{"formula": "Cd6SeTe5", "sg": "P3m1", "xc": "DFT-LDA", "remark": "doubtful: it includes the strain energy of another functional's geometry", "formation energy [eV/atom]": -0.4}
{"formula": "rock-salt SiC", "sg": "Fm-3m", "case": "+3.6% uniaxial strain along [111]", "xc": "GGA-PBE", "theoretical band gap [eV]": 0.0, "expt.": "unstrained SiC (phase not stated): band gap = 3.2 eV"}
{"formula": "HfTa2C2Si", "sg": "P3m1", "xc": "PET-OMat-S (machine-learned potential)", "volume [Å³/atom]": 14}
{"formula": "Y2ZrNb", "sg": "Pmm2", "xc": "DFT-LDA", "remark": "doubtful: it includes the strain energy of another functional's geometry", "formation energy [eV/atom]": 0.2}
{"formula": "MgGeC2N4", "sg": "C2/m", "xc": "PET-OMAD-S (machine-learned potential)", "volume [Å³/atom]": 12}
{"formula": "CrNbAs2Cl2", "sg": "P2/m", "xc": "HSE06 hybrid DFT", "magnetic moment [μB/atom]": 0.0}
{"formula": "2H-tungsten diselenide", "sg": "P63/mmc", "case": "biaxially strained by -2.25% in the (0001) plane, cell otherwise fixed", "xc": "HSE06@PBE", "theoretical smallest direct gap [eV]": 2.249, "expt.": "unstrained WSe2 (2H, P63/mmc): smallest direct gap = 1.78 eV (single crystal, 117 K, A exciton series limit, n = 2 to 5, thickness above 200 nm, exciton absorption series)"}
{"formula": "lanthanum zinc titanate", "sg": "P4/mmm", "xc": "GGA-PBEsol", "volume [Å³/atom]": 12, "expt.": "La2ZnTiO6 (P21/c): volume = 12.33 Å³/atom (diffraction)"}
{"formula": "CuNi", "sg": "P-6m2", "xc": "LDA (VWN)", "mean Fermi velocity [10⁵ m/s]": 3.283}
{"formula": "K2PbGeO4", "sg": "C2", "xc": "SevenNet-0 (machine-learned potential)", "volume [Å³/atom]": 19}
{"formula": "InGaN2", "sg": "P3m1", "case": "under uniaxial strain of -1.2% in the [0001] direction", "xc": "GFN1-xTB (tight binding)", "energy relative to the unstrained cell [meV/atom]": 0.948, "uniaxial stress, positive in tension [GPa]": -1.650}
{"formula": "ScInAlN3", "sg": "Cm", "case": "-3.6% equibiaxial strain in (001)", "xc": "GGA-PBEsol", "energy relative to the unstrained cell [meV/atom]": 29.38, "mean in-plane stress, positive in tension [GPa]": -10.24}
{"formula": "BAlN2", "sg": "P-6m2", "xc": "GGA-PBE", "density [g/cm³]": 2.673, "mean distance to the nearest neighbour [Å]": 1.673, "lattice constant a [Å]": 2.898, "lattice constant c [Å]": 5.622, "mean distance from the B site to its 3 nearest neighbours [Å]": 1.673}
{"formula": "Sb2Se2Te", "case": "sheet, -0.8% biaxial strain in its plane", "xc": "GLLB-SC", "electron effective mass [m_e]": 0.15}
{"formula": "TiPtS2Se2", "sg": "P3m1", "case": "on the lattice of SnPtS2Se2", "xc": "PBE+D3(BJ)", "mean distance to the nearest neighbour [Å]": 2.488, "mean distance from the Ti site to its 6 nearest neighbours [Å]": 2.544}
{"formula": "hexagonal gadolinium oxide", "case": "under uniaxial strain of -1.5% in the [1-100] direction", "xc": "HSE06+D3(BJ)", "largest spin moment on one atom [μB]": 6.841}